Cd15SnGe8Si8P32 (No. 81) was studied in r²SCANh, where its volume equals 21.9 Å³/atom.
Within DFT-r2SCAN, the (0001) Hf5Be2C4 surface (No. 194) is found to have a surface energy of 2.11 J/m2.
CeB4 (P4/mbm) was studied in DFT-PBEsol, where its net magnetic moment equals 0.00 μB/atom.
Li3Ta8Ir8Al3Sn5 (Cm) was studied in DFT-r2SCAN, where its volume equals 17.4 Å³/atom.
CuTi10N8 (P1) was studied in DFT-r2SCAN, where its volume equals 10.5 Å³/atom.
BaMg2Si2O7 (No. 15) was studied in DFT-r2SCAN, where its density equals 3.72 g/cm³, its energy above competing phases equals 3 meV/atom and its cohesive energy equals 6.04 eV/atom.
Mg3NiO4 (No. 8) was studied in r²SCANh (remark: the magnetic order is undecided), where its largest atomic moment equals 1.65 μB, its magnetisation equals 0.00 T and its lead of parallel spins over the best other order equals -1 meV per magnetic atom.
Within DFT-r2SCAN, ScTi4N4 (No. 15) is found to have a volume of 10.9 Å³/atom.
The (0001) surface of Ti9Au2Si2C6 (R-3m) (slab: large) was studied in RPBE, where its adsorption energy of O by RPBE equals 2.51 eV.
Within the study of doping limits (r²SCAN+rVV10, against HSE06's band edges), anti-Ruddlesden-Popper Ca4Sb2O (No. 139) is found to have a p-type doping limit above the valence-band top of -0.73 eV and a n-type doping limit below the conduction-band bottom of -0.63 eV.
Within DFT-r2SCAN, Y5Os4Ge10 (No. 127) is found to have a density of 8.75 g/cm³, an energy above competing phases of 6 meV/atom, a cohesive energy of 5.43 eV/atom and a states at Fermi level of 0.53 per eV per atom.
Within r²SCAN+rVV10, Bi6CuZr6S19Cl5 (No. 31) is found to have a formation energy of -1.21 eV/atom.
the (111) K3NaO surface (No. 221) was studied in DFT-r2SCAN, where its work function equals 2.33 eV.
The (10-17) surface of ScHfRe3Al (R3m) was studied in DFT-r2SCAN, where its surface energy equals 2.55 J/m2.
Within a calculation of Ce³⁺'s light (r²SCAN+U ΔSCF and a learned potential's force constants), CaAl2S4 (No. 70) is found to have a width of each of Ce³⁺'s two emission bands at 300 K of 123 meV.
Cs8Zr4Ti6Ge6O35Te (P1) was studied in DFT-HSE06, where its calculated least direct gap equals 3.41 eV.